DFT results

- Cu2HgGeSe3Te [Cm, monoclinic]: r2SCAN length of lattice vector a 8.349 Å, b-axis lattice constant 8.326 Å, c-axis length 6.980 Å
- AgCu2Al2 [P4/mbm], (101) surface, 10.3 Å film: HISS electronic density of states near the Fermi level (within about 0.2 eV) 0.252 states/eV per atom
- NaInSi2O6 pyroxene: HSE06 atomic volume 11.7 Å^3/atom [measured: volume 11.59 Å³/atom (diffraction)]
- γ-lithium thiophosphate: r2SCAN calculated widest gap in the density of states around EF 3.168 eV, calculated gap between the highest occupied and lowest unoccupied levels 3.168 eV